Within r2SCAN+rVV10, CaSb2 (space group P21/m) is found to have a modulus of elasticity in shear of 22.4 GPa, an E of 56.1 GPa, a ν of 0.25, a density ρ of 5.47 g/cc, a K of 36.0 GPa and an AU of 1.2. Measurements on it find a bulk modulus of 34.7 GPa (powder, synchrotron X-ray diffraction in a diamond anvil cell).

Within r2SCAN, CsCrO3(OH) (space group P21/c) is found to have a formation energy per atom of -1.81 eV/atom.